First-principles data

With MS-B86bl, we obtain for the Mn-Ir-Co-Al compound MnIrCoAl (space group P4/nmm, no. 129) a magnetization M of 1.08 μB per atom. With hybrid DFT (HSE06), we obtain for Fe3Ni7 (space group C2/m) (+3% biaxial strain in the (001) plane) a magnetization M of 1.56 μB per atom. Experimentally, unstrained Fe0.3Ni0.7 (alloy, Fm-3m) has a saturation moment per atom of 1.26 μB (magnetisation). Calculations on Tl2IrPO8 (space group Cmmm, no. 65) with DFT (PBEsol) yield a magnetization M of 0.10 μB per atom. With DFT (r2SCAN), we obtain for Mn3GeSn2 (space group P6/mmm, no. 191) (ferromagnetic) a magnetization M of 1.28 μB per atom. Calculations on the Pt-Ni-Ag-Co compound Pt2NiAgCo8 (space group P2/m, no. 10) (-2% uniaxial deformation along [010]) with DFT (r2SCAN) yield a magnetization M of 1.39 μB per atom. With DFT (PBEsol), we obtain for the Co-Cu compound Co2Cu3 (space group R-3m, no. 166) a magnetization M of 0.63 μB per atom. Calculations on the Fe-In compound FeIn (space group P6/mmm, no. 191) (120° spin structure) with WC yield a magnetization M of 0.00 μB per atom. With DFT (PBEsol), we obtain for the Eu-Pd compound EuPd5 (space group P6/mmm, no. 191) (with the lattice vectors of EuNi5) a magnetization M of 1.09 μB per atom. With DFT (PBEsol), we obtain for the V-Pd-Au compound VPd6Au2 (space group C2/m, no. 12) (applied [001]–[010] shear of +4.5%) a magnetization M of 0.09 μB per atom. Calculations on plutonium ruthenium silicide (PuRu2Si2) (space group Fmmm, no. 69) with DFT (r2SCAN) (remark: not the ground state) yield a magnetization M of 0.00 μB per atom. Calculations on the Ru-Co-Pt-Cu compound Ru2CoPt4Cu (space group P4/mmm, no. 123) with PBEsol+SOC yield a magnetization M of 0.49 μB per atom. With rMS-RPBEl, we obtain for the Ce-Ga compound CeGa (space group Cmcm, no. 63) (ε_biax = +2% in the (001) plane) a magnetization M of 0.57 μB per atom. Calculations on Cu4As6N12O (space group I-43m, no. 217) (under 12 GPa) with hybrid DFT (HSE06) yield a magnetization M of 0.17 μB per atom. Calculations on vanadium cadmium oxide (V4Cd5O12) (space group C2/c, no. 15) with DFT (r2SCAN) yield a magnetization M of 0.29 μB per atom. Calculations on the Mn-Fe-Ni compound Mn3FeNi4 (space group P4/mmm, no. 123) with DFT (r2SCAN) yield a magnetization M of 2.25 μB per atom. Calculations on zinc manganese germanide (ZnMnGe) (space group P4/nmm, no. 129) with DFT (r2SCAN) (remark: not the ground state) yield a magnetization M of 1.08 μB per atom. Calculations on the Rh-Co-Ni-Ga compound RhCo3Ni2Ga6 (space group I4/mmm, no. 139) with DFT-LDA (remark: doubtful) yield a magnetization M of 0.02 μB per atom. Calculations on CoCu (space group P-3m1) (at 15 GPa) with DFT-LDA yield a magnetization M of 0.71 μB per atom. Calculations on LaMnSi2 (space group Cmcm) with DFT-LDA yield a magnetization M of 0.42 μB per atom. When LaMnSi2 (Cmcm) is measured, the net moment is 0.45 μB/atom (extrapolated to infinite field, at 4.2 K, by magnetic measurements, on a polycrystal). Calculations on V2MnBaK2O8 (space group P-3m1, no. 164) (ε_biax = -2% in the (11-20) plane) with hybrid DFT (HSE06) yield a magnetization M of 0.36 μB per atom. With hybrid DFT (HSE06), we obtain for Cs2MnF6 (space group P-3m1) (+1% biaxial strain in the (0001) plane) a magnetization M of 0.33 μB per atom. With DFT (PBEsol), we obtain for magnesium manganese molybdenum oxide (MgMnMo2O8) (space group P2, no. 3) a magnetization M of 0.42 μB per atom. Calculations on Cr3Sr2O3S2 (space group Pbam, no. 55) with DFT (PBEsol) yield a magnetization M of 1.19 μB per atom. With DFT (PBEsol), we obtain for the Y-Ti-Pd compound Y2TiPd6 (space group P6/mmm, no. 191) (remark: doubtful) a magnetization M of 0.09 μB per atom. Calculations on FePt6Ni (space group P4/mmm) with DFT (PBEsol) yield a magnetization M of 0.18 μB per atom. With WC, we obtain for niobium manganese telluride (Nb2MnTe4) (space group C2/m, no. 12) (FM configuration) a magnetization M of 0.58 μB per atom. With rMS-RPBEl, we obtain for CoSr2O3Cl (space group P4/nmm, no. 129) (ferromagnetic) a magnetization M of 0.25 μB per atom. With DFT (PBEsol), we obtain for the Mo-Ru-Co compound MoRu4Co3 (space group Cmm2, no. 35) (under 1.5 GPa) a magnetization M of 0.16 μB per atom. Calculations on NiO (space group Fm-3m) (spins alternating (111) planes) with DFT-LDA yield a magnetization M of 0.00 μB per atom. Calculations on NiZn2Li3Na3O6 (space group P31m, no. 157) with vdW-DF2 yield a magnetization M of 0.13 μB per atom. With DFT (r2SCAN), we obtain for the Ti-Fe-Ir compound TiFe4Ir (space group F-43m, no. 216) (+2.4% uniaxial deformation along [001]) (remark: doubtful) a magnetization M of 1.69 μB per atom. With HLE17, we obtain for CsMnCl3 (space group Pm-3m) (-3% biaxial strain in the (001) plane) a magnetization M of 0.00 μB per atom.